Computed values

| Formula | Space group | Case | measured | Method | Result |
|---|---|---|---|---|---|
| GeBiTe3 | P-1 | Si substituting for Ge, 1 in 6 | - | r²SCAN | unit cell dimension a 4.280 Å; lattice constant b 6.189 Å; lattice constant c 12.21 Å; average bond length at the dopant site (6 nearest neighbors) 2.928 Å; relative change in volume per atom -0.326 % |
| MgMnCr4Se8 | I-4m2 | Cd substituting for Cr, 1 in 8 | - | r²SCAN | unit cell dimension a 7.598 Å; lattice constant c 10.77 Å; average bond length at the dopant site (6 nearest neighbors) 2.752 Å; relative change in volume per atom 1.836 % |
| trigonal Cs3Sb2Cl9 | P-3m1 | - | a = 7.633, c = 9.345 Å | r²SCAN | unit cell dimension a 7.631 Å; lattice constant c 9.326 Å |
| In2CAt2 | P-3m1 | - | - | r2SCAN+D3(BJ) | unit cell dimension a 3.799 Å; lattice constant c 10.49 Å; crystallographic density Dx 8.381 g/cm^3; average distance from each atom to its closest neighbor 2.755 Å; mean interatomic distance between indium and its 3 nearest neighbouring atoms 2.484 Å |
| Na2GeSe3 | P21/c | Br substituting for Se (site 2 of 3), 1 in 24 | - | HSE06 | unit cell dimension a 7.220 Å; lattice constant b 16.35 Å; lattice constant c 6.066 Å; mean shortest interatomic distance from the doping site 2.951 Å; relative change in volume per atom 0.105 % |
| La2VPt3Si4 | P-4m2 | Al substituting for Si (site 2 of 3), 1 in 16 | - | r²SCAN | unit cell dimension a 4.262 Å; lattice constant c 10.17 Å; average bond length at the dopant site (4 nearest neighbors) 2.506 Å; relative change in volume per atom 0.298 % |
| SrBiAs | Cmcm | - | - | r²SCAN | unit cell dimension a 4.528 Å; lattice constant b 18.49 Å; lattice constant c 4.411 Å |
| Ta2RuSi2 | C2/m | Al substituting for Si, 1 in 12 | - | r²SCAN | unit cell dimension a 8.596 Å; lattice constant b 8.621 Å; lattice constant c 4.054 Å; average bond length at the dopant site (9 nearest neighbors) 2.624 Å; relative change in volume per atom 0.563 % |
| W2MoAl | P42/mmc | Cd substituting for Al, 1 in 8 | - | r²SCAN | unit cell dimension a 5.001 Å; lattice constant c 4.933 Å; average bond length at the dopant site (12 nearest neighbors) 2.823 Å; relative change in volume per atom 0.862 % |
| TiNb2Mo4Al | R-3m | Re substituting for Mo (14-fold site), 1 in 16 | - | PBEsol | unit cell dimension a 4.471 Å; lattice constant c 21.75 Å; average bond length at the dopant site (14 nearest neighbors) 2.905 Å; relative change in volume per atom -0.265 % |
| WGeSi | Fmm2 | - | - | r²SCAN | unit cell dimension a 4.619 Å; lattice constant b 4.621 Å; lattice constant c 24.01 Å |
| Mo2Ga2C | P63/mmc | V substituting for Mo, 6.25% V | - | r²SCAN | unit cell dimension a 3.036 Å; lattice constant c 17.98 Å; average bond length at the dopant site (3 nearest neighbors) 2.030 Å; relative change in volume per atom -0.748 % |
| Hf2TiRh3 | P4/mmm | - | - | r²SCAN | unit cell dimension a 3.087 Å; lattice constant c 10.28 Å; crystallographic density Dx 12.09 g/cm^3; average distance from each atom to its closest neighbor 2.740 Å; shortest interatomic contact 2.661 Å |
| Ba2Ag4Zn3Ga | C222 | - | - | r²SCAN | unit cell dimension a 6.630 Å; lattice constant b 6.787 Å; lattice constant c 10.35 Å |
| Sc4Au3Sn | R-3m | Al substituting for Sn, 1 in 4 | - | r²SCAN | unit cell dimension a 4.850 Å; lattice constant c 23.59 Å; average bond length at the dopant site (14 nearest neighbors) 3.077 Å; relative change in volume per atom -1.848 % |
| Ti2Rh | I4/mmm | Ta substituting for Rh, 1 in 9 | - | r²SCAN | unit cell dimension a 3.096 Å; lattice constant c 9.649 Å; average bond length at the dopant site (8 nearest neighbors) 2.718 Å; relative change in volume per atom 1.377 % |
| In5GaN6 | R3 | - | - | r²SCAN | unit cell dimension a 6.045 Å; lattice constant c 16.90 Å |
| Be12Pd | I4/mmm | - | a = 7.271, c = 4.251 Å (ThMn12 type) | r²SCAN | unit cell dimension a 7.258 Å; lattice constant c 4.179 Å |
| SnSi10C | Pm | - | - | r²SCAN | unit cell dimension a 6.610 Å; lattice constant b 3.760 Å; lattice constant c 9.292 Å |
| CuC4N6 | P42/mnm | - | - | r2SCAN+rVV10 | unit cell dimension a 6.676 Å; lattice constant c 7.348 Å; crystallographic density Dx 1.984 g/cm^3; average distance from each atom to its closest neighbor 1.262 Å; mean interatomic distance between copper and its 4 nearest neighbouring atoms 1.957 Å |
| Au6In2Sn | C2/m | - | - | PBEsol | unit cell dimension a 4.931 Å; lattice constant b 16.04 Å; lattice constant c 4.929 Å; crystallographic density Dx 14.80 g/cm^3; average distance from each atom to its closest neighbor 2.815 Å; cell angle beta (conventional cell) 118.2 deg |
| Co2B2O5 | P-1 | F substituting for O (site 5 of 5), 1 in 20 | - | HSE06 | unit cell dimension a 3.220 Å; lattice constant b 6.163 Å; lattice constant c 9.285 Å; mean shortest interatomic distance from the doping site 1.382 Å; relative change in volume per atom 1.732 % |
| Sb4Te2Se | C2/m | - | - | r2SCAN+D3(BJ) | unit cell dimension a 7.332 Å; lattice constant b 4.233 Å; lattice constant c 27.99 Å |
| In4Ga3As7 | Cm | Hg substituting for In (site 3 of 4), 1 in 12 | - | r²SCAN | unit cell dimension a 18.24 Å; lattice constant b 4.165 Å; lattice constant c 10.27 Å; average bond length at the dopant site (4 nearest neighbors) 2.620 Å; relative change in volume per atom -0.198 % |
| Y5TiN6 | C2/m | P substituting for N (site 1 of 2), 1 in 18 | - | r²SCAN | unit cell dimension a 5.910 Å; lattice constant b 10.29 Å; lattice constant c 5.927 Å; average bond length at the dopant site (6 nearest neighbors) 2.581 Å; relative change in volume per atom 4.271 % |
| LiCaCl3 | R3c | Y substituting for Ca, 1 in 6 | - | HSE06 | unit cell dimension a 6.721 Å; lattice constant c 18.17 Å; average bond length at the dopant site (6 nearest neighbors) 2.754 Å; relative change in volume per atom 0.002 % |
| NaZnAsO4 | I-4 | Hg substituting for Zn, 1 in 5 | - | r²SCAN | unit cell dimension a 4.952 Å; lattice constant c 8.373 Å; average bond length at the dopant site (4 nearest neighbors) 2.248 Å; relative change in volume per atom 2.659 % |
| Fe4Co3Ni | Pmmm | - | - | r²SCAN | unit cell dimension a 2.876 Å; lattice constant b 3.991 Å; lattice constant c 7.982 Å |
| ScWCr4 | F-43m | Mo substituting for W, 25% Mo | - | r²SCAN | unit cell dimension a 6.885 Å; average bond length at the dopant site (16 nearest neighbors) 2.889 Å; relative change in volume per atom 0.090 % |
| Sr2TaN3 | C2/c | As substituting for N (site 1 of 4), 1 in 12 | - | HSE06 | unit cell dimension a 6.287 Å; lattice constant b 11.24 Å; lattice constant c 12.95 Å; average bond length at the dopant site (2 nearest neighbors) 2.514 Å; relative change in volume per atom 7.293 % |
| Mo5Al | C2/m | - | - | r²SCAN | unit cell dimension a 9.870 Å; lattice constant b 3.148 Å; lattice constant c 6.312 Å; crystallographic density Dx 9.068 g/cm^3; average distance from each atom to its closest neighbor 2.686 Å; cell angle beta (conventional cell) 108.9 deg |
| D03 Cu3Al | - | Au substituting for Cu (next to 8 Cu), 1 in 24 | - | r²SCAN | unit cell dimension a 5.816 Å; average bond length at the dopant site (8 nearest neighbors) 2.603 Å; relative change in volume per atom 1.758 % |